First-principles data

Q: What does DFT (LDA) give for CdIn2Se4 (P-42m)?
A: The volume is 27.4 Å³/atom.

Q: What does PET-MAD-S 1.6+D3(BJ) (machine-learned potential) give for GeSSe (P3m1)?
A: The volume is 21.2 Å³/atom.

Q: What does MACE-MPA-0 (machine-learned potential) give for GaAl4Sb5 (Imm2)?
A: The volume is 29.9 Å³/atom.

Task: estimate the r2SCAN+rVV10 result for C (R-3m).
Answer: volume 9.0 Å³/atom
Experiment gives C (Fd-3m) a volume of 5.67 Å³/atom (diffraction).

Q: What does DFT-PBEsol give for Ta3NbN4 (C2)?
A: The volume is 10.7 Å³/atom.

Task: estimate the DFT (LDA) result for InGaN2 (P3m1).
Answer: volume 13.0 Å³/atom

Task: estimate the DFT-PBE result for In4AlB3Sb4As4 (Imm2).
Answer: volume 25.1 Å³/atom

Task: estimate the CHGNet 0.3.0 (machine-learned potential) result for TiFe2Ni3O8 (C2/m).
Answer: volume 11.0 Å³/atom